DFT results

formula, symmetry, system, theory, remark, result, experimental value
Y3Ag2In, P4/mmm, "(101) surface, 6.8 Å film", DFT-LDA, -, density of states within about 0.2 eV of the Fermi level 1.002 states/eV per atom, -
Mg14InBi, P-6m2, "Ag substituting for Mg (next to 1 Bi, 1 In and 10 Mg), 1 in 42", r2SCAN meta-GGA, -, substitution energy -0.21 eV, -
CuZnOS, P3m1, "(11-20) surface, 10.0 Å film", DFT-LDA, -, density of states within about 0.2 eV of the Fermi level 0.477 states/eV per atom, -
KNaPdS2, Cmc21, "(0 1 0)-oriented surface, thickness t = 5.5 Å", HSE06 hybrid DFT, -, calculated band gap 2.03 eV, -
Rh6In3B2Sn2, P-62m, "neutral Vac_Sn defect, 26-site supercell, all Δμ = 0 relative to the elemental phases", r2SCAN meta-GGA, -, defect formation energy 3.36 eV, -
Rb2VCl3F, Immm, "(100) surface, 6.3 Å film", HSE06 hybrid DFT, not the ground state, electron affinity 1.38 eV, -
Co2ZrSi2, I4/mmm, "In_Si defect, on 1 of 10 sublattice sites", HSE06 hybrid DFT, -, density of states within about 0.4 eV of the Fermi level 0.313 states/eV per atom, -
Ti3In, Pmmn, "(0 0 1)-oriented surface, thickness t = 10.5 Å", HSE06 hybrid DFT, -, work function 4.14 eV, -
Zr2Rh2In, P4/mbm, -, MGGAC, -, density of states within about 0.2 eV of the Fermi level 0.636 states/eV per atom, -
K2Na2PdPtAs4, C2/m, -, HSE06 hybrid DFT, "doubtful: the k-points may have missed a band edge, or a crossing of bands", calculated band gap 1.30 eV, -
CoNiGe, P-62m, -, r2SCAN meta-GGA, -, volume 11.4 Å³ per atom, -
Pb4CdS5, I4, -, DFT (PBEsol), -, lowest optical phonon at the zone centre (negative if imaginary) 47.51 cm⁻¹, -
Ta2CrSe6, C2/m, "atomically thin sheet, thickness 1 layer", r²SCAN+rVV10, doubtful: it includes the strain energy of another functional's geometry, energy of formation -0.78 eV per atom, -
Ru2Cl5Br, Amm2, "S substituting for Cl (site 1 of 3), 1 in 20", rVV10, -, density of states within about 0.4 eV of the Fermi level 0.748 states/eV per atom, -
HfZr2Ga2, P4/mbm, "Sn_Ga defect, on 1 of 12 sublattice sites", r2SCAN meta-GGA, -, substitution energy 0.19 eV, -
PtCu3Zn4, Pmma, "neutral Zn_Pt defect, 32-atom supercell", r2SCAN meta-GGA, -, mean outward shift of the defect site's first shell of neighbours -0.009 Å; largest shift of a host atom 0.061 Å, -
CrVP2O8F2, P-1, "neutral F vacancy, 28-atom cell", r²SCAN+rVV10, -, net spin moment of the cell 7 μB; largest spin moment on one atom 2.476 μB, -
TlF, Pmmn, "(010) surface, 8.9 Å film", HSE06 hybrid DFT, -, surface energy 0.12 J/m², -
NiAgCu2, I4/mmm, "(1 0 0)-oriented surface, thickness t = 3.7 Å", DFT (PBEsol), doubtful, work function 4.67 eV, -
V2Te, P4/nmm, "N_Te defect, on 1 of 8 sublattice sites", DFT-LDA, doubtful: it includes the strain energy of another functional's geometry, substitution energy -2.12 eV, -
kesterite-type CZTS, -, "Te_S defect, on 1 of 16 sublattice sites", HSE06 hybrid DFT, -, calculated widest gap near the Fermi level 1.331 eV; calculated gap between filled and empty levels 1.331 eV, -
SrYCuSe3, P21/m, "(0 0 1)-oriented surface, thickness t = 8.7 Å", HSE06 hybrid DFT, -, ionization potential 5.32 eV, -
Ba2AuSe, Pmmn, "(100) surface, 9.1 Å film", HSEsol, -, calculated band gap 0.00 eV, -
Al2NP, Cm, "(0 1 0)-oriented surface, thickness t = 3.5 Å", DFT (PBEsol), -, electron affinity 3.28 eV, -
In3GaAl3P7, Cm, "neutral In-on-Al antisite (site 2 of 3), 42-atom cell", DD-r²SCANH, -, calculated widest gap near the Fermi level 2.048 eV; calculated gap between filled and empty levels 2.048 eV, -
Be3ZnTe4, P-43m, "Sb substituting for Te, 1 in 32", PBEsol+D3(BJ), doubtful: it includes the strain energy of another functional's geometry, substitution energy 1.69 eV, -
La2Ni3Si2, C2/m, -, r²SCAN+rVV10, -, volume 17.6 Å³ per atom, "La2Ni3Si2 (P21/c): volume 18.65 Å³/atom (293 K, diffraction)"
BaCuSn, C2/m, -, DFT (PBEsol), -, shortest distance between two atoms 2.564 Å, -
V4Pd5, I4/mmm, "(0 0 1)-oriented surface, thickness t = 3.7 Å", HSE06 hybrid DFT, -, calculated band gap 0.00 eV, -
Hf5Ge3, P63/mcm, "Nb substituting for Hf (8-fold site), 1 in 20", DFT (PBEsol), -, substitution energy 0.02 eV, -
Mg2HfZn3, P4/mmm, "(101) surface, 12.0 Å film", DFT (PBEsol), -, density of states within about 0.2 eV of the Fermi level 0.505 states/eV per atom, -
CaAuZnGa2, Imm2, -, r2SCAN meta-GGA, -, density of states within about 0.4 eV of the Fermi level 0.354 states/eV per atom, -